* Sc2ZrTiAg8 [I4/mmm, No. 139]: rVV10 (remark: doubtful: it includes the strain energy of another functional's geometry) formation energy per atom -0.14 eV atom⁻¹
* Ga4Al [C2/m, No. 12]: PET-MAD-S 1.6 (machine-learned potential) Hill-averaged shear modulus GH 3.68 GPa, aggregate Young's modulus Y (VRH) 10.80 GPa, VRH Poisson's ratio 0.469, longitudinal wave speed cL in a polycrystal 3.255 km/s, polycrystalline shear wave velocity 0.786 km/s, θD from elastic constants 103.8 K
* 1T-VTe2 [P-3m1], -4.5% biaxial strain in the (0001) plane, other dimensions held: r2SCAN+D3(BJ) (remark: without LO-TO splitting) top zone-centre optical mode 293 cm-1
* ZrTa2AlC2 [P6_3/mmc, No. 194]: MS2 average DOS within approximately ±0.4 eV of the Fermi level 0.281 states/eV per atom
* Na2Ca2SbBi [P4mm, No. 99]: DFT-HSE06 formation energy per atom -0.73 eV atom⁻¹
* BaRh2GaAs [I4mm]: r2SCAN-L V/N 21.5 Å^3/atom
* KBa2InBr6 [R3, No. 146]: MACE-MPA-0 (machine-learned potential) elastic constant C44 5.76 GPa, VRH Poisson's ratio 0.381, longitudinal wave speed cL in a polycrystal 2.532 km/s, polycrystalline shear wave velocity 1.109 km/s, θD from elastic constants 105.2 K
* MnPd7 [Fm-3m]: TPSS (remark: not the ground state) magnetic moment 0.74 μB per atom
* CaBi2S2O2 [Cm, No. 8]: r2SCAN+D4 (remark: doubtful: it includes the strain energy of another functional's geometry) E_mix (ref. CaBi2O4 and CaBi2S4, both C2/m) 131.5 meV atom⁻¹
* CdHgS2 [P-4m2, No. 115], 1 + 1 superlattice: DFT-r2SCAN direction-averaged lattice contribution to the thermal conductivity at 300 K 1.639 W/m·K, lattice thermal conductivity perpendicular to the c axis at 300 K 1.850 W/m·K, lattice thermal conductivity parallel to c (300 K) 1.216 W/m·K, mean κ_lat of the monoisotopic crystal at T = 300 K 1.657 W/m·K
* BaBi2O4 [Cmcm]: DFT (LDA) (remark: doubtful: it includes the strain energy of another functional's geometry) formation energy per atom -1.94 eV atom⁻¹
* Ti3NbAl2 [P-3m1, No. 164]: DFT-PBEsol formation energy per atom -0.33 eV atom⁻¹
* Zn7S6Se [R3m]: DFT-PBEsol static dielectric constant κ 9.2
* TeO2 [P4_2/mbc, No. 135]: r2SCAN+D3(BJ) V/N 16.2 Å^3/atom; vs observed: TeO2 (P41212): volume = 14.66 Å³/atom (diffraction)
* Be2SnSiP4 [I-4, No. 82], +3% biaxial strain in the (001) plane, other dimensions held: DFT-PBEsol frequency of the lowest Γ-point optical mode (negative values denote imaginary frequencies) 132.4 cm-1
* Zr2Co [I4/mmm]: LAK formation energy per atom -0.19 eV atom⁻¹; vs observed: Zr2Co (I4/mcm): formation enthalpy = -79.3 kJ/mol (by direct synthesis calorimetry)
* YGe2 [P6/mmm]: DFT-HSE06 frequency of the lowest Γ-point optical mode (negative values denote imaginary frequencies) 57.89 cm-1
* NbVN2 [P-6, No. 174]: PBEsol+DMFT largest persistent d-electron local moment in the paramagnet 0.051 μ_B, largest instantaneous d-shell moment m_inst 1.674 μ_B, effective mass enhancement 1.164
* Ni2Ag2SnSb [P4mm, No. 99], on the lattice of Ag2Au2SnSb: HISS+SOC calculated band gap Eg 0.00 eV
* ZrFe4Au [F-43m, No. 216], -1.5% biaxial strain in the (001) plane: DFT-r2SCAN frequency of the lowest Γ-point optical mode (negative values denote imaginary frequencies) 114.3 cm-1
* TiRhPt [Imm2, No. 44]: PET-OMAD-S (machine-learned potential) bulk modulus B 223 GPa
* TiNbSe4 [P2/m]: HSE06+D3(BJ) average DOS within approximately ±0.4 eV of the Fermi level 0.366 states/eV per atom
* half-Heusler ScRhTe: HSEsol+SOC calculated band gap Eg 0.85 eV
* Mg2Sn3 [R-3m], on the lattice of Mg2In3: DFT-r2SCAN (remark: without LO-TO splitting) top zone-centre optical mode 244 cm-1
* thortveitite (Sc2Si2O7), +1% uniaxial strain along [001]: DFT-HSE06 calculated band gap Eg 6.38 eV
* CdGa4P4S [R3m]: r2SCAN+SOC (remark: doubtful: it includes the strain energy of another functional's geometry) formation energy per atom -0.56 eV atom⁻¹
* Mg6HgS6Se [R3m, No. 160]: PET-OMat-S (machine-learned potential) (remark: without LO-TO splitting) top zone-centre optical mode 385 cm-1
* Sr2Ca2Cd2As2SbP [Cm, No. 8]: DFT-HSE06 V/N 27.8 Å^3/atom
* Rb2H2S [C2/c, No. 15]: DD-RSH-CAM calculated lowest direct bandgap 5.832 eV
* GaCuO2 [C2/m]: SCAN+rVV10 V/N 10.8 Å^3/atom; vs observed: GaCuO2 (R-3m): volume = 11.32 Å³/atom (diffraction)
* NbTiSi [I4/mmm]: DFT-HSE06 bulk modulus B 180 GPa
* Cs2TiSe3 [Cmcm], +2% biaxial strain in the (010) plane: DFT-HSE06 frequency of the lowest Γ-point optical mode (negative values denote imaginary frequencies) 29.67 cm-1